Computed values

## Hf2GaBi3 (P-4m2), under biaxial strain of -4.5% in the (001) plane, other dimensions fixed
DFT-PBEsol results
density of states within about 0.2 eV of the Fermi level: 0.371 states/eV per atom
energy relative to the unstrained cell: 70.42 meV/atom
mean in-plane stress, positive in tension: -12.11 GPa

## MoPd4 (I4/m), +3% biaxial strain in the (001) plane, other dimensions held
DFT-r2SCAN results
density of states within about 0.2 eV of the Fermi level: 0.823 states/eV per atom
energy relative to the unstrained cell: 34.59 meV/atom
mean in-plane stress, positive in tension: 11.39 GPa

## RuNi2Al3 (P-3m1)
WC results
density of states within about 0.2 eV of the Fermi level: 0.518 states/eV per atom

## NbSi2 (Cmcm), +1.2% (001) biaxial strain
v2-sregTM results
density of states within about 0.2 eV of the Fermi level: 0.419 states/eV per atom

## RhPt2Zn (Cmmm), -4.5% (001) biaxial strain
OFR2 results
remark: doubtful
density of states within about 0.2 eV of the Fermi level: 0.766 states/eV per atom

## Ti5Cr (Cmmm)
HSE12s results
density of states within about 0.2 eV of the Fermi level: 0.808 states/eV per atom

## RbLiZnF6 (P312), uniaxial strain ε = -1.5% along [0001]
DFT-r2SCAN results
remark: doubtful: the average over energy may be far from the value at the Fermi level itself, and can even change the other way
density of states within about 0.2 eV of the Fermi level: 1.140 states/eV per atom

## VRuCo2 (P4/mmm)
optB88-vdW results
density of states within about 0.2 eV of the Fermi level: 1.032 states/eV per atom
mean Fermi velocity: 3.216 10⁵ m/s

## Sc3CuNi2 (P4/mmm)
DFT-r2SCAN results
density of states within about 0.2 eV of the Fermi level: 0.658 states/eV per atom
Drude plasma energy (mean over directions): 5.777 eV
Drude plasma energy (in the basal plane): 6.139 eV
Drude plasma energy (along c): 4.976 eV
resistivity times mean free path, ρλ (mean over directions): 8.442 10⁻¹⁶ Ω m²
resistivity times mean free path, ρλ (in the basal plane): 7.546 10⁻¹⁶ Ω m²

## Pt, uniaxial strain ε = +1% along [001]
DFT-PBEsol results
density of states within about 0.2 eV of the Fermi level: 1.773 states/eV per atom
mean Fermi velocity: 4.348 10⁵ m/s
Drude plasma energy (mean over directions): 8.860 eV
Drude plasma energy (in the basal plane): 8.867 eV
Drude plasma energy (along c): 8.848 eV
resistivity times mean free path, ρλ (mean over directions): 3.454 10⁻¹⁶ Ω m²
experiment: unstrained Pt (Fm-3m): plasma energy = 5.15 eV (Drude fit by eye to infrared optical constants), plasma energy = 6.6 eV (300 K, infrared Drude fit); unstrained Pt (fcc, Fm-3m): plasma energy = 5.15 eV (optical)

## Ir2RhAl3 (Cmmm), +1% (001) biaxial strain
PBEsol+SOC results
density of states within about 0.2 eV of the Fermi level: 0.364 states/eV per atom

## ordered TaSi1.5Ge0.5C2 (I-4m2), -3% (110) biaxial strain
DFT-HSE06 results
density of states within about 0.2 eV of the Fermi level: 0.409 states/eV per atom
mean in-plane stress, positive in tension: -8.016 GPa

## CoAl4 (R-3m)
PBEsol+SOC results
density of states within about 0.2 eV of the Fermi level: 0.490 states/eV per atom
largest spin moment on one atom: 0.604 μB
largest orbital moment on one atom, in size: 0.023 μB

## NbRu3 (P63/mmc)
HISS results
density of states within about 0.2 eV of the Fermi level: 0.787 states/eV per atom

## CdSe (P63/mmc)
DFT (LDA) results
density of states within about 0.2 eV of the Fermi level: 0.084 states/eV per atom
energy relative to the zinc blende structure: 115.9 meV/atom

## TiNbGe (P4/nmm)
MS2 results
density of states within about 0.2 eV of the Fermi level: 0.604 states/eV per atom
energy relative to the P-62m structure: 78.19 meV/atom

## ordered RhCd0.5Hg1.5 (Cmmm)
SCAN results
density of states within about 0.2 eV of the Fermi level: 0.359 states/eV per atom

## AuCoP (P4/nmm)
DFT-PBEsol results
density of states within about 0.2 eV of the Fermi level: 0.996 states/eV per atom

## CuMnAs (P4/nmm), -2% (001) biaxial strain
DFT-PBEsol results
remark: not the ground state
density of states within about 0.2 eV of the Fermi level: 0.631 states/eV per atom
spin polarisation near the Fermi level: -11.90 %
largest spin moment on one atom: 2.567 μB
energy relative to the unstrained cell: 5.383 meV/atom
mean in-plane stress, positive in tension: -3.317 GPa
experiment: CuMnAs (tetragonal Cu2Sb type, P4/nmm): ordered moment = 3.6 μB (film, for Mn, 300 K, neutron diffraction)

## Sc3SnO (Pm-3m)
SCAN results
density of states within about 0.2 eV of the Fermi level: 0.955 states/eV per atom

## MgY2Rh2 (Immm)
DFT (LDA) results
density of states within about 0.2 eV of the Fermi level: 0.533 states/eV per atom

## Au2HgSnS3Te (Cm)
DFT (LDA) results
density of states within about 0.2 eV of the Fermi level: 0.128 states/eV per atom

## BaPdSb2 (Cmcm)
optPBE-vdW results
remark: doubtful
density of states within about 0.2 eV of the Fermi level: 0.344 states/eV per atom

## YRu2GeSi (I4mm), +3% biaxial strain in the (001) plane
optB86b-vdW results
remark: doubtful: the average over energy may be far from the value at the Fermi level itself, and can even change the other way
density of states within about 0.2 eV of the Fermi level: 0.476 states/eV per atom